Calculated properties

## B1 InN, +0.75% uniaxial strain along [001]
r2SCAN results
cell volume per atom: 12.7 Å^3/atom
experiment: unstrained InN (P63mc): volume = 15.39 Å³/atom (diffraction)

## O4SiTi in Cmmm, #65
TASK results
reciprocal of the direction-averaged inverse hole effective mass: 1.863 m₀

## Se in P3121, #152
LDA results
calculated smallest direct gap: 0.402 eV
experiment: smallest direct gap = 1.95 eV (at an unstated temperature)

## OSZr in P-4m2, #115
PBEsol results
enthalpy of formation: -2.09 eV per atom

## MnSe3Sn in R3, #146, +2% uniaxial strain along [0001], other dimensions held
PBE results
mean distance to the closest neighbouring atom: 2.595 Å
d_min(Sn–first shell): 2.811 Å
longest Sn–neighbour distance in the first coordination sphere: 2.871 Å

## GeN4OSeSi3 in P1, #1
PBEsol0 results
calculated Eg: 5.55 eV

## PbSn in R-3m, #166, started as CuPt type
r2SCAN results
cell volume per atom: 29.4 Å^3/atom

## Se2Ti, atomically thin sheet, -3% biaxial strain in its plane
GFN1-xTB (tight binding) results
electronic density of states near the Fermi level (within about 0.2 eV): 0.601 states/eV per atom
strain energy per atom: 7.316 meV/atom
average in-plane stress (tensile positive): -1.151 N/m